{"compound": "SnGeSi", "space_group": "Cm", "method": "LDA", "remark": "doubtful: the gap is so narrow that the bands may be crossed or inverted", "calculated band gap [eV]": 0.05}
{"compound": "SnTaVS6", "space_group": "P312", "system": "freestanding sheet, 2L", "method": "r2SCAN", "calculated band gap [eV]": 0.00}
{"compound": "Mg3Sn", "system": "(0001) slab, t ≈ 13 Å, outermost Mg atoms replaced with Cd", "method": "PBEsol", "calculated band gap [eV]": 0.00}
{"compound": "Al3GaPN3", "space_group": "P63mc", "method": "HSE06@PBE", "calculated band gap [eV]": 2.11}
{"compound": "Li2TaNbO6", "space_group": "R-3", "system": "(11-20) slab, 5.2 Å thick", "method": "HSE06@PBE", "remark": "doubtful: the cells may differ in a second way, such as a distortion that only some of them made, so their differences needn't come from the stated change", "calculated band gap [eV]": 5.60}
{"compound": "SnSiO4", "space_group": "P-421m", "system": "(100) slab, 4.5 Å thick", "method": "r2SCAN", "calculated band gap [eV]": 3.42}
{"compound": "MgCdTe2", "space_group": "R3m", "system": "(11-20) slab, 7.0 Å thick", "method": "HSE06@PBE", "calculated band gap [eV]": 2.52}
{"compound": "ilmenite-type MgGeO3", "space_group": "R-3", "system": "(0001) slab, 13.9 Å thick", "method": "PBE", "calculated band gap [eV]": 3.63, "measured": "bulk MgGeO3 (Pbca): optical gap 5.68 eV (polycrystal, 295 K, diffuse reflectance)"}